Compound  Symmetry  System  Theory  Remark  Result  observed
ZnMg3O4  No. 123  -  GW (G0W0@PBE)  -  theoretical band gap 4.63 eV  -
HfMg7  No. 225  -  PBEsol  doubtful: it includes the strain energy of another functional's geometry  formation energy 0.10 eV/atom  -
VSn2S4Se2  P3m1  -  PBE+D3(BJ)  -  formation energy -0.54 eV/atom  -
TiTaSi2  No. 65  -1% (001) biaxial strain  PBEsol  -  density of states within about 0.2 eV of the Fermi level 0.536 states/eV per atom; energy relative to the unstrained cell 2.102 meV/atom; mean in-plane stress, positive in tension -2.034 GPa  -
GeSi3  No. 10  (001) in-plane biaxial strain of +2.4%, no out-of-plane cell relaxation  r²SCAN  without LO-TO splitting  highest zone-center phonon 484 cm-1  Si0.75Ge0.25 (diamond-type random alloy, Fd-3m): highest zone-centre phonon = 502 cm⁻¹ (film, 300 K, Raman scattering)
TaMoS3Se  P3m1  -  PBE+D3(BJ)  -  volume 18.6 Å³/atom  -
TaTi4C5  R-3m  -1.5% biaxial strain in the (0001) plane  PBE  -  density of states within about 0.2 eV of the Fermi level 0.217 states/eV per atom  -
InNaCs2F6  No. 225  -  PET-MAD-S 1.6 (machine-learned potential)  -  lowest optical phonon at the zone centre (negative if imaginary) 75.51 cm⁻¹  -
AlTaCSi  R3m  on the lattice of HfTaCSi  r²SCAN  -  mean distance to the nearest neighbour 2.311 Å; mean distance from the Al site to its 3 nearest neighbours 2.108 Å  -
HfZr3O8  No. 115  -  PW91  -  theoretical smallest direct gap 4.060 eV  -
Ga3Al2As4Sb  R3m  +1.6% biaxial strain in the (0001) plane  PBEsol  -  energy relative to the unstrained cell 5.255 meV/atom; mean in-plane stress, positive in tension 2.224 GPa  -
AlBNAs  R3m  -  r²SCAN  -  formation energy -0.30 eV/atom  -
FeAgPO4  No. 14  -  PBE+U  -  formation energy -1.96 eV/atom  -
yttrium(III) oxide (Y2O3)  No. 132  -  r²SCAN  -  lattice constant a 5.346 Å; lattice constant c 5.582 Å; density 4.701 g/cm³; mean distance to the nearest neighbour 2.240 Å  Y2O3 (Ia-3): density = 5.01 g/cm³ (theoretical density)
InGa3SeS3  P3m1  -2% uniaxial strain along [0001]  r²SCAN0  -  theoretical smallest direct gap 2.851 eV  -
MgCdZn3O5  R3m  -3% biaxial strain in the (10-10) plane  PBE  -  volume 12.8 Å³/atom  -
Sb8Se6Te5S  -  atomically thin sheet, ε_biax = +1% in plane  HSE06@PBE  -  theoretical smallest direct gap 1.019 eV  -
TaAg2AsO6  No. 148  -  PBE  -  volume 11.3 Å³/atom  -
Cd2SeTe  No. 156  at 8 GPa  r²SCAN  -  volume 27.9 Å³/atom  -
Fe4ZnCaO8  No. 160  uniaxially strained by -4.5% along [1-100]  PBE  -  volume 11.1 Å³/atom  -
Li2SrTa2O7  I4/mmm  +1.5% uniaxial strain along [001]  PET-OMAD-S+D3(BJ) (machine-learned potential)  -  volume 11.5 Å³/atom  unstrained Li2SrTa2O7 (I4/mmm): volume = 11.83 Å³/atom (diffraction)
MgZnO2  P3m1  +1% biaxial strain in the (11-20) plane  PBEsol  -  energy relative to the unstrained cell 1.198 meV/atom; mean in-plane stress, positive in tension 1.793 GPa  -
Zn4HgS5  No. 160  -  PBEsol  -  electron effective mass 0.13 m_e  -
AlSc2N3  No. 164  +2.4% axial strain along [0001] at fixed cross-section  PBE  -  hole mass (harmonic mean over directions) 0.431 m_e; energy relative to the unstrained cell 8.376 meV/atom; uniaxial stress, positive in tension 10.81 GPa  -